Computed values

We ran r²SCAN+rVV10 on LiHoS2 [P-421m] and found that its average volume per atom is 20.7 Å³ per atom.
When chalcopyrite AgInTe2 is calculated with r²SCAN+rVV10, the average volume per atom is 33.4 Å³ per atom. As measured, it has a volume of 33.02 Å³/atom (diffraction).
When DyMg2Rh3 [P-3m1] is calculated with PBEsol, the ρ is 8.94 g/cm^3 and the DOS at EF is 0.47 per eV per atom.
When LiGaTe2 [P-3m1] is calculated with r²SCAN+rVV10, the average volume per atom is 29.0 Å³ per atom.
When Ta9Ir8AuGa2Ge7 [I-4m2] is calculated with Slack's formula on r²SCAN's elastic constants, the Slack-model lattice thermal conductivity κL at 300 K is 3.5 W/mK.
We ran HSE06 on ordered Hg0.5Cd0.5Te [R3m] and found that its calculated smallest valence-to-conduction band separation at the same k-point is 0.54 eV.
We ran r²SCAN+rVV10 on the (011) surface of KNaSi2O5 [P21/c] and found that its surface energy is 0.68 J m-2.
When SOF2 [P21/c] is calculated with HSE06+D3, the formation enthalpy is -1.59 eV atom⁻¹.
When chalcopyrite MgSiAs2 is calculated with r²SCAN, Reuss's bound at 300 K, the r2SCAN Reuss-averaged bulk modulus at 300 K is 63.4 GPa.
When HfNbO4 [Cmmm] is calculated with r²SCAN+rVV10, the magnetic moment is 0.00 μB per atom.
We ran r²SCAN+rVV10 on BPH6 [R3] and found that its bulk modulus is 7 GPa.
When LiPd2Be15 [P-6m2] is calculated with r²SCAN, Reuss's bound at 300 K, the r2SCAN Reuss-averaged bulk modulus at 300 K is 118.4 GPa.
We ran an independent-particle absorption spectrum (r²SCAN, shifted to HSE06's gap) on HgGe2Si2O7 [P-1] (gap: HSE06, wavelength: 589, thickness: 500) and found that its calculated energy of the absorption threshold above the fundamental gap is 0.17 eV, its real part of the complex refractive index at 589 nm is 1.80 and its Δn(589 nm) is 0.336.
When RuPtAl2 [P21] is calculated with r2SCAN, the magnetic moment is 0.00 μB per atom.
We ran r²SCAN, of the electrons alone, at long wavelengths on InSi2P [P21] and found that its birefringence is 0.059 and its index of refraction (n) is 3.502.
We ran r²SCAN, static, by perturbation theory on GaSbSeS2 [Cmc21] and found that its powder average of the second-order non-linear coefficient d at zero frequency is 36.78 pm/V and its static SHG d_max (parallel polarizations) is 53.10 pm/V.
We ran r2SCAN on Ni3In2Ga [P-6m2] and found that its lowest principal value of ρe-ph at 300 K from the r2SCAN functional is 3.55 uOhm cm, its resistivity anisotropy ρ_max/ρ_min (r2SCAN) is 7.54, its Ziman resistivity ρe-ph at T = 77 K (r²SCAN) is 1.34 uOhm cm, its r2SCAN phonon-limited TCR at 300 K is 0.361 % per K, its electron transport lifetime τtr at 300 K (Drude model, r2SCAN) is 20.7 fs and its plasma energy ħω_p (r2SCAN) is 5.29 eV.
When hexagonal TiB2 is calculated with r2SCAN, the average volume per atom is 8.5 Å³ per atom. As measured, TiB2 (P6/mmm) has a volume of 8.59 Å³/atom (diffraction).
When Mg4P6N12S [I-43m] is calculated with r2SCAN, the ρ is 2.83 g/cm^3, the E_compound − E_competing phases is -99 meV atom⁻¹ and the atomization energy per atom is 4.82 eV atom⁻¹.
We ran r2SCAN on V2CH [P3m1] and found that its lowest principal value of ρe-ph at 300 K from the r2SCAN functional is 11.29 uOhm cm, its resistivity anisotropy ρ_max/ρ_min (r2SCAN) is 1.09, its Ziman resistivity ρe-ph at T = 77 K (r²SCAN) is 0.67 uOhm cm, its r2SCAN phonon-limited TCR at 300 K is 0.468 % per K, its electron transport lifetime τtr at 300 K (Drude model, r2SCAN) is 18.1 fs and its plasma energy ħω_p (r2SCAN) is 4.75 eV.
When Li5Pd4Pt [P-6m2] is calculated with r²SCAN, harmonic, the r2SCAN-calculated lowest optical vibrational frequency at Γ (minus sign for imaginary modes) is 24 cm⁻¹, the r2SCAN maximum zone-center phonon frequency without the nonanalytic correction is 447 cm⁻¹, the DFT (r2SCAN) frequency of the lowest-lying period-doubling lattice mode (imaginary taken as negative) is 12 cm⁻¹, the frequency of the leading phonon instability in r²SCAN (negative, 0 if no mode is unstable) is 0 cm⁻¹, the highest r2SCAN phonon frequency is 463 cm⁻¹ and the average phonon frequency (r2SCAN) is 233 cm⁻¹.
We ran DD-RSH-CAM on FER-type zeolite SiO2 [Immm] and found that its calculated minimum direct energy gap less the fundamental gap with the dielectric-dependent range-separated hybrid DD-RSH-CAM is 0.00 eV.
When TiV6O8F6 [C2/m] is calculated with r2SCAN, the formation enthalpy is -2.97 eV atom⁻¹.
When RuPt2 [P63/mmc] is calculated with r2SCAN, the bulk modulus is 288 GPa.
When Sr5Cu2O8 [I4/mmm] is calculated with r²SCAN+U, the lattice thermal conductivity along the a axis at 300 K from the Boltzmann transport equation with r2SCAN+U is 4.52 W/mK, the lattice thermal conductivity along the b axis at 300 K (BTE, r2SCAN+U) is 4.52 W/mK, the lattice thermal conductivity along the c axis at 300 K (BTE, r2SCAN+U) is 5.40 W/mK, the phonon thermal conductivity κph in the direction where it is highest, from the Boltzmann equation with r2SCAN+U at 300 K is 5.40 W/mK, the thermal-conductivity-weighted median phonon mean free path Λ50 at 300 K (Boltzmann transport, r2SCAN with Hubbard U) is 21.3 nm and the average κL at 300 K without isotope scattering (r2SCAN+U, phonon BTE) is 4.83 W/mK.
We ran r2SCAN on HgCdS4 [P21/c] (carriers: holes, per-atom: 0.1) and found that its superconducting Tc at 0.1 holes/atom (r2SCAN) is 0.5 K, its superconducting critical temperature Tc at a hole doping of 0.1 per atom (anisotropic theory, r2SCAN) is 0.7 K, its r2SCAN electron-phonon coupling constant λ at a doping of 0.1 holes per atom is 0.39 and its Allen–Dynes log-average phonon frequency (0.1 holes/atom, r2SCAN) is 16.2 meV.
When Bi2Ti2O7 [I-42d] (gap: HSE06, wavelength: 589, thickness: 500) is calculated with r²SCAN with spin-orbit coupling, by independent particles and with the shift to HSE06's gap, at 589 nm, the real part of the refractive index at 589 nm including spin-orbit effects (provided the direct gap exceeds the photon energy) is 2.68 and the optical birefringence at λ = 589 nm (spin-orbit interaction included, provided ħω is below the direct bandgap) is 0.044.
When orthorhombic MgSiN2 [Pna21] is calculated with r2SCAN, the formation enthalpy is -1.37 eV atom⁻¹.
When MgCd4S5 [I-4] is calculated with r²SCAN, static, by perturbation theory, the static SHG d_max (parallel polarizations) is 12.05 pm/V and the powder average of the second-order non-linear coefficient d at zero frequency is 8.82 pm/V.
When alpha-TeO2 is calculated with r2SCAN, the rigidity modulus is 20 GPa and the Young's modulus is 52 GPa. As measured, it has a shear modulus of 20.4 GPa (paratellurite, 298 K, isotropic average) and a Young's modulus of 45 GPa.
We ran r2SCAN on Ba3LaIr [P4/mmm] and found that its ρ is 5.25 g/cm^3, its E_compound − E_competing phases is 51 meV atom⁻¹, its atomization energy per atom is 3.71 eV atom⁻¹ and its DOS at EF is 0.66 per eV per atom.
We ran r2SCAN on Mg7Mn3V3O13 [R3] and found that its average volume per atom is 9.8 Å³ per atom.